r²SCAN+rVV10 predicts that ScBr3 (scandium(III) bromide) [C2/m, No. 12] has a volume of 30.2 Å^3/atom.
r2SCAN meta-GGA predicts that Tl3Ho5 [P63/mcm, No. 193] has a volume of 28.4 Å^3/atom.
r²SCAN+rVV10 gives HgCaCsCl5 [C2/c, No. 15] a volume of 32.0 Å^3/atom.
r2SCAN meta-GGA gives Cu3OF5 [P-1] a volume of 11.0 Å^3/atom.
r²SCAN+U gives CeFr2F6 [P-3m1, No. 164] a volume of 21.9 Å^3/atom.
r2SCAN meta-GGA predicts that IrAgNaCl6 [P-31c, No. 163] has a volume of 23.0 Å^3/atom.
r2SCAN meta-GGA predicts that V3TiB4 [Pmm2, No. 25] has a volume of 9.3 Å^3/atom.
r2SCAN meta-GGA predicts that NiWB2 [Pnma, No. 62] has a volume of 9.1 Å^3/atom.
r2SCAN meta-GGA predicts that InMgLaSr [F-43m, No. 216] has a volume of 32.6 Å^3/atom.
r2SCAN meta-GGA predicts that Ba(NO2)2·H2O [P65, No. 170] has a volume of 12.8 Å^3/atom. Experimentally, it has a volume of 12.90 Å³/atom (diffraction).
r2SCAN meta-GGA predicts that Ga2RaSb2O7 [R32, No. 155] has a volume of 18.7 Å^3/atom.
r2SCAN meta-GGA gives AgLi2Sb [F-43m, No. 216] a volume of 18.1 Å^3/atom. In experiments on AgLi2Sb (F-43m), the volume is 17.83 Å³/atom (diffraction).
r2SCAN meta-GGA gives VWCrMn [F-43m] a volume of 12.9 Å^3/atom.
r2SCAN meta-GGA predicts that RuMg2Na3O6 [C2/m, No. 12] has a volume of 10.6 Å^3/atom.
r²SCAN+U+rVV10 predicts that Fe2MnBr8 [C2/m, No. 12] has a volume of 30.2 Å^3/atom.
r2SCAN meta-GGA predicts that Al3Ca2 [Fdd2, No. 43] has a volume of 24.5 Å^3/atom.
r²SCAN+U gives AcGaNpO6 [P312] a volume of 15.0 Å^3/atom.
r2SCAN meta-GGA gives AuMoZr6 [I4/mmm, No. 139] a volume of 21.1 Å^3/atom.
r²SCAN+U predicts that Ce2NCl2F [Ibam, No. 72] has a volume of 19.8 Å^3/atom.
r2SCAN meta-GGA predicts that Al5CoTi [P4/mmm, No. 123] has a volume of 15.1 Å^3/atom.
r2SCAN meta-GGA gives NbNi4P2 [P42/mnm] a volume of 11.6 Å^3/atom.
r²SCAN+rVV10 predicts that InK6S4Cl [P63mc, No. 186] has a volume of 28.3 Å^3/atom.
r2SCAN meta-GGA gives Fe2P3Se [Pm, No. 6] a volume of 13.7 Å^3/atom.
r²SCAN+rVV10 gives RbNaCa2Cl6 [R3] a volume of 28.2 Å^3/atom.
r2SCAN meta-GGA predicts that Rh4La5Si10 [P4/mbm, No. 127] has a volume of 19.6 Å^3/atom.
r2SCAN meta-GGA gives CrWTa2 [P4/mmm, No. 123] a volume of 15.9 Å^3/atom.
r2SCAN meta-GGA predicts that PuSc2Ba3O9 [P-3m1, No. 164] has a volume of 14.8 Å^3/atom.
r2SCAN meta-GGA gives Pt3Ru3Ta2 [Pmmm, No. 47] a volume of 14.9 Å^3/atom.
r2SCAN meta-GGA predicts that Al2AuBa2 [C2/c, No. 15] has a volume of 30.9 Å^3/atom.
r2SCAN meta-GGA predicts that RhNiLaSi2 [P4/nmm, No. 129] has a volume of 16.7 Å^3/atom.
r²SCAN+U gives Sr7CaMn2Fe6O24 [Amm2] a volume of 11.3 Å^3/atom.
r2SCAN meta-GGA gives Ir3Co3V2 [Pmmm, No. 47] a volume of 12.5 Å^3/atom.